Computed values

Within r2SCAN+U, the calcium iron tantalum oxide Ca2FeTaO6 [#146] is found to have a maximum on-site magnetic moment of 3.99 μB, a net magnetization of 0.00 T and an E(lowest non-FM order) − E(FM) of -16.5 meV per magnetic atom.
Within r2SCAN, LaPdAl [Pnma] is found to have a formation energy per atom of -0.8 eV per atom.
Within HSEsol, the barium copper titanium selenide BaCu2TiSe4 [#40] is found to have an atomic volume of 25 Å³/atom.
Within a test of r2SCAN's magnetic order (no splitting calculated), CuMnTe2O6 [#14] is found to have a HSE06 mean altermagnetic band splitting of 0.000 eV.
La4Si2Bi [#9] was studied in r2SCAN, where its magnetization M equals 0.0 Bohr magnetons per atom.
In the lab, Mn3NiN (Pm-3m) shows a volume of 11.74 Å³/atom (diffraction). Within r2SCAN, manganese nickel nitride (Mn3NiN) [#123] is found to have an atomic volume of 12 Å³/atom.
Sr3Co2O7H2 [#2] was studied in r2SCAN+rVV10, where its density ρ equals 5.01 g/cm3 and its cohesive energy of the solid equals 4.97 eV per atom.
WOs4 intermetallic [#63] was studied in r2SCAN, where its G-modulus equals 238 GPa and its E equals 596 GPa.